Computed values

Crystal & Space group & System & Theory & Remark & Result & lab value \\
\hline
Li3Sb (lithium antimonide) & P6_3/mmc, #194 & (11-20) surface, 11.4 Å thick layer & HSE06@PBE & - & calculated direct band gap 1.174 eV & Li3Sb (Fm-3m): smallest direct gap = 3.1 eV (film, optical) \\
wurtzite MgO & P63mc & (11-20) surface, 8.3 Å film & PET-OMAD-S (machine-learned potential) & - & specific surface energy 1.47 J m-2 & MgO (Fm-3m): mean surface energy = 1.04 J/m² (total surface energy, extrapolated to 0 K, heat of solution) \\
InLiO & Cmmm & neutral In vacancy, under -0.8% of biaxial strain in the (110) plane (on the ordered crystal's own axes), 24-atom cell & WC & - & electronic density of states near the Fermi level (within about 0.4 eV) 0.127 states/eV per atom & - \\
WHfS2Te2 & P-6m2, #187 & neutral vacancy on the Hf sublattice, 24-atom supercell & rev-vdW-DF2 & doubtful & electronic density of states near the Fermi level (within about 0.4 eV) 0.348 states/eV per atom & - \\
NaBaIn2GaP4 & P-42m, #111 & - & rSCAN & doubtful: it includes the strain energy of another functional's geometry & ΔE_f -0.31 eV/atom & - \\
Hf3NbO8 (hafnium niobium oxide) & I-42m, #121 & neutral vacancy on the O sublattice (4-fold site), 24-atom supercell & r2SCAN & doubtful & electronic density of states near the Fermi level (within about 0.4 eV) 0.317 states/eV per atom & - \\
ordered Ge0.75Si0.25 & P6_3mc, #186 & neutral vacancy on the Ge sublattice (next to 1 Ge and 3 Si), 32-atom simulation cell, Ge-rich chemical potentials & MACE-MPA-0 (machine-learned potential) & - & defect formation energy 2.60 eV & - \\
InAlCTe & R3m & - & PBEsol & - & lattice constant a 3.858 Å; lattice parameter c 20.48 Å; crystallographic density D_x 5.311 g cm⁻³; average nearest-neighbor distance ⟨d_NN⟩ 2.190 Å; minimum nearest-neighbour distance 1.930 Å & - \\
InAlPAs & R3m & (11-20) surface, 12.2 Å film & HSE06@PBE & - & calculated energy gap 1.65 eV & - \\
CeS & Fm-3m & (110) surface, 10.1 Å film & r2SCAN & - & specific surface energy 1.34 J m-2 & - \\
Sb4Se3Te3 & Pmn21 & sheet, 1 layer & PET-MAD-S 1.6+D3(BJ) (machine-learned potential) & - & cleavage energy 0.45 J m-2 & - \\
ZrTe2 (zirconium telluride) & P-3m1, #164 & neutral native Zr interstitial, in-plane strain: -0.75% biaxial, plane: (0001), cell size: 27 atoms, μ_Zr at the Zr-rich limit & PET-MAD-S 1.6 (machine-learned potential) & doubtful: it includes the strain energy of another functional's geometry & defect formation energy -0.70 eV & - \\
BaAl2B2O7 & R32 & - & HSE06 & - & calculated energy gap 6.40 eV & optical gap = 6.19 eV \\
cubic K2SiF6 & Fm-3m, #225 & substitutional Cs on the K site, 1-in-8 replacement & r2SCAN & doubtful & lattice volume change on a per-atom basis 5.273 % & - \\
AlN (aluminum nitride) & - & (10-10) surface, 10.8 Å thick layer & PBE+D3 & - & EA 2.85 eV & AlN (P63mc): electron affinity = 1.9 eV \\
PbSnSTe & R3m, #160 & substitutional Ga on the Pb site, x_Ga = 25% & LDA & - & calculated occupied-unoccupied gap 0.000 eV & - \\
TiO2-II & Pbcn & (010) surface, 11.0 Å film & SCAN & - & valence band maximum below the vacuum level 7.48 eV & TiO2 (anatase, I41/amd): ionisation energy = 7.3 eV (valence band maximum relative to vacuum) \\
InGaPAs & Pm & (010) surface, 18.3 Å film & HSE06@PBE & - & EA 3.78 eV & - \\
TiTaSi4 (titanium tantalum silicide) & F222, #22 & (110) surface, 6.2 Å thick layer & PBEsol & - & work function 4.28 eV & - \\
Cs4SnPbCl12 & P4/mmm & - & PBEsol & - & average electron effective mass 0.66 m₀ & - \\
AlP (aluminum phosphide) & Pa-3, #205 & neutral vacancy on the Al sublattice, 32-atom simulation cell, Al-rich chemical potentials & PET-OMat-S+D3(BJ) (machine-learned potential) & - & defect formation energy 3.48 eV & - \\
B2 CoAl(110) & Pm-3m, #221 & 4.0 Å thick layer & PBE & - & electronic density of states near the Fermi level (within about 0.2 eV) 1.400 states/eV per atom & - \\
Sn2Si3C2Ge3 & R3m, #160 & - & LDA & - & ΔE_f 0.48 eV/atom & - \\
BN & - & substitutional O on the N site in a sheet, 1-in-16 replacement & PBEsol & doubtful & work function 1.42 eV & - \\
SnGe3Si2N8 & Pm, #6 & substitutional C on the N site (site 1 of 8), x_C = 6.25% & PBE & - & total spin magnetic moment of the cell 1 Bohr magnetons; largest local magnetic moment (spin contribution) 0.362 Bohr magnetons & - \\
Fe-Co-Ni compound Fe2CoNi & Cm, #8 & (010) surface, 6.3 Å thick layer & PBE & - & electronic density of states near the Fermi level (within about 0.2 eV) 0.995 states/eV per atom; electron spin polarization in an energy window around E_F -65.49 %; largest local magnetic moment (spin contribution) 2.913 Bohr magnetons & - \\
GaAl3N3P(11-20) & P3m1, #156 & 4.9 Å thick layer & PBEsol & - & valence band maximum below the vacuum level 5.14 eV & - \\
BaSiN2(001) & Cmce, #64 & 3.8 Å thick layer & HSE06@PBE & - & valence band maximum below the vacuum level 3.57 eV & - \\
HfNbC2 (hafnium niobium carbide) & P-6m2, #187 & (11-20) surface, 9.6 Å thick layer & r2SCAN & - & average nearest-neighbor distance ⟨d_NN⟩ 2.177 Å; slab thickness d between the centres of the outermost atoms 8.023 Å; minimum nearest-neighbour distance 2.066 Å & - \\
AuInSe2 (gold indium selenide) & R3m, #160 & (11-20) surface, 8.6 Å thick layer & PBE & - & valence band maximum below the vacuum level 5.29 eV & - \\
SrAl4 & I4/mmm & La substituting for Sr, 1 in 5 & PBEsol & - & lattice constant a 4.404 Å; lattice parameter c 11.12 Å; avg. dopant–NN distance (16 neighbors) 3.449 Å; lattice volume change on a per-atom basis -0.994 % & - \\
B1 ScN(001) & - & 6.8 Å thick layer & WC & doubtful: the gap is so narrow that the bands may be crossed or inverted & calculated direct band gap 0.084 eV & bulk ScN (rock-salt, Fm-3m): smallest direct gap = 2.1 eV \\